Simulation summary

With DFT-HSE06, we obtain for KCoO2 [P63/mmc] a calculated band gap of 4.00 eV. With r²SCAN+D3(BJ), we obtain for Bi₄HgZnRb₄Cs₄ [No. 12] a volume of 52.8 Å³ per atom. Calculations on scandium sesquioxide [No. 186] (at 12 GPa) with DFT-PBEsol yield a calculated band gap of 1.59 eV. Experiment gives Sc2O3 (cubic, Ia-3) at ambient pressure a band gap of 6.0 eV. Calculations on AlB2 [P6/mmm] (+1% uniaxial strain along [1-100]) with MS1 yield a volume of 8.7 Å³ per atom. Calculations on GaSeS [No. 1] with DFT-PBEsol (remark: without LO-TO splitting) yield a highest zone-center phonon frequency of 376 cm⁻¹. Calculations on CdPbSe₂ [No. 123] with optB86b-vdW (remark: doubtful: it includes the strain energy of another functional's geometry) yield a formation energy of -0.21 eV per atom. Calculations on PtSbS [No. 198] with DFT-PBEsol yield a volume of 19.6 Å³ per atom. With DFT-PBEsol, we obtain for Ca4PS2Cl [I4/mmm] (remark: without LO-TO splitting) a highest zone-center phonon frequency of 308 cm⁻¹. With DFT (LDA), we obtain for AlSc₃N₄ [No. 166] (remark: doubtful: it includes the strain energy of another functional's geometry) an energy relative to the P2/m order of -38.23 meV/atom. Calculations on monoclinic Cu₂SiS₃ (-1.5% biaxial strain in the (001) plane) with DFT-HSE06 yield a volume of 17.5 Å³ per atom. Calculations on AlLaTeSe [No. 6] (-0.75% uniaxial strain along [010]) with DFT-PBEsol yield a volume of 26.1 Å³ per atom. Calculations on MnNaCs₂H₆ [No. 164] (+3% biaxial strain in the (0001) plane) with AM05 yield a net magnetic moment of 0.20 μB per atom. With vdW-DF-C09, we obtain for NbLiS₂ [No. 187] a lowest optical phonon at the zone centre (negative if imaginary) of 216.3 cm⁻¹. With DFT-r2SCAN, we obtain for TaMo₄N₄ [No. 87] a volume of 10.8 Å³ per atom. Calculations on GaRuO₃ [No. 148] with DFT-PBEsol yield a density of 7.135 g/cm³, a mean distance to the nearest neighbour of 1.941 Å, a lattice constant a of 4.969 Å, a lattice constant c of 14.29 Å and a mean distance from the Ga site to its 6 nearest neighbours of 2.008 Å. With DFT-r2SCAN, we obtain for Al₂In [No. 164] (-3% biaxial strain in the (0001) plane, other dimensions held) a lowest optical phonon at the zone centre (negative if imaginary) of 51.75 cm⁻¹. With DFT-PBEsol, we obtain for Fe₂WCSn [No. 123] a net magnetic moment of 0.69 μB per atom. Calculations on C₁₀H₆Se₂ [No. 2] with HSE06+D3 yield a volume of 12.2 Å³ per atom. Measurements on it find a volume of 12.25 Å³/atom (298 K, diffraction). With DFT-PBEsol, we obtain for IrKS₂ [No. 194] a mean electron effective mass of 0.40 electron masses. With r²SCAN-L, we obtain for Ti₂NbZr₃Ge₄ [No. 38] (+0.8% biaxial strain in the (100) plane) a density of states within about 0.2 eV of the Fermi level of 0.804 states/eV per atom. With PET-OMat-S (machine-learned potential), we obtain for BiCoNb₃ [No. 11] a lowest optical phonon at the zone centre (negative if imaginary) of 72.58 cm⁻¹. With r²SCAN+rVV10, we obtain for InScTe₂ [No. 166] a calculated band gap of 0.00 eV. Calculations on Au₃Li₄Sb [No. 139] with HSE12s yield a volume of 16.1 Å³ per atom. With vdW-DF-cx, we obtain for PtBa₂KO₆ [No. 123] a calculated band gap of 0.00 eV.